Simulation summary

Crystal	Symmetry	Case	Functional	Remark	Maximum zone-center phonon frequency (no LO-TO splitting) [1/cm]	experiment
tetragonal Au5Pt3	P4/mmm, no. 123	-	r2SCAN meta-GGA	without LO-TO splitting	164	-
La3AuS6	P-1	-2.4% biaxial strain in the (001) plane	HSE06 hybrid DFT	without LO-TO splitting	363	-
scheelite LuVO4	-	(110) in-plane biaxial strain of -1%	r2SCAN meta-GGA	without LO-TO splitting	851	unstrained LuVO4 (I41/a): highest zone-centre phonon = 830 cm⁻¹ (Raman)
tetragonal BaSe2	I4/mmm, no. 139	-	DFT (PBEsol)	without LO-TO splitting	272	-
rhombohedral Ge5C3	R3m, no. 160	in the Si5C3 lattice	PET-OMAD-S (machine-learned potential)	without LO-TO splitting	1015	-
half-Heusler ZrNiGe	F-43m	-	SG4	without LO-TO splitting	256	-
tetragonal CuAlSe2	P42/m, no. 84	(001) in-plane biaxial strain of +1.5%	SOGGA	without LO-TO splitting	430	-
MgS	P42/mnm	-	PET-OMat-S (machine-learned potential)	without LO-TO splitting	356	MgS (Fm-3m): highest zone-centre phonon = 240 cm⁻¹ (infrared spectroscopy)
trigonal In2ZrF6	P-3m1, no. 164	(0001) in-plane biaxial strain of -1.2%	rVV10	without LO-TO splitting	548	-
Se2S	C2	-0.5% biaxial strain in the (010) plane	rVV10	doubtful: it relaxed to a cell whose proportions differ from the given one's by over 8%; without LO-TO splitting	288	-
trigonal Cd3Zn3S2Se4	P3m1, no. 156	-	PET-OMat-S (machine-learned potential)	without LO-TO splitting	285	-
NiB	Cmcm	-	HISS	without LO-TO splitting	816	-
NiSn	P63/mmc	on the lattice of PtSn	PET-OMat-S (machine-learned potential)	without LO-TO splitting	136	-
monoclinic Cd3Zn2Se4Te	Cm, no. 8	6 GPa	DFT (PBEsol)	without LO-TO splitting	255	-
trigonal YCuS2	P3m1, no. 156	in the YCuSe2 lattice	r2SCAN meta-GGA	without LO-TO splitting	281	-
MgGeO3 ilmenite	-	-	r2SCAN meta-GGA	without LO-TO splitting	714	highest zone-centre phonon = 722 cm⁻¹ (powder, Raman and infrared spectroscopy)
tetragonal Ta3W2Ti	P4/mmm, no. 123	-	PET-OMat-S (machine-learned potential)	without LO-TO splitting	213	-
AuInAg2	P4mm	-	DFT (PBEsol)	without LO-TO splitting	157	-
monoclinic BaSrMgB2O6	Cm, no. 8	-	DFT (PBEsol)	without LO-TO splitting	1237	-
wurtzite GaAs	P63mc, no. 186	(11-20) in-plane biaxial strain of +3%	DFT-LDA	without LO-TO splitting	259	GaAs (P63mc): highest zone-centre phonon = 267 cm⁻¹ (nanostructure, Raman scattering at room temperature)
cubic LiYCu4	F-43m, no. 216	-	MACE-MPA-0 (machine-learned potential)	without LO-TO splitting	261	-
Hg3STe2	Imm2	on the lattice of Cd3STe2	r2SCAN meta-GGA	without LO-TO splitting	244	-
TiNiGe	Pnma	-2% uniaxial strain along [010]	MACE-MPA-0 (machine-learned potential)	without LO-TO splitting	287	-
rutile-type ZrO2	P42/mnm, no. 136	2 GPa	r2SCAN meta-GGA	without LO-TO splitting	790	ZrO2 (monoclinic, P21/c) at ambient pressure: highest zone-centre phonon = 753 cm⁻¹ (powder, Raman spectroscopy)
tetragonal In3BN2P2	P-4m2, no. 115	(001) in-plane biaxial strain of +0.75%	HSE06 hybrid DFT	without LO-TO splitting	660	-
tetragonal Ag2CdI4	I-42m, no. 121	(100) in-plane biaxial strain of +1.2%	PET-OMat-S (machine-learned potential)	without LO-TO splitting	132	-
tetragonal AgIn2AsS2	I-4m2, no. 119	1 GPa	HSE06 hybrid DFT	without LO-TO splitting	304	-
In3Al4P7	R3m	+3.6% uniaxial strain along [1-100], other dimensions held	DFT (PBEsol)	without LO-TO splitting	447	-
tetragonal BaGeN2	P4/nmm, no. 129	-	r2SCAN meta-GGA	without LO-TO splitting	710	-
rhombohedral ZrSn2Te6	R-3, no. 148	-	DFT-LDA	without LO-TO splitting	197	-
InAl4As4Sb	I-4m2	-	PET-MAD-S 1.6 (machine-learned potential)	without LO-TO splitting	376	-
monoclinic CdBiO2Cl	P21/m, no. 11	-	DFT (PBEsol)	without LO-TO splitting	549	-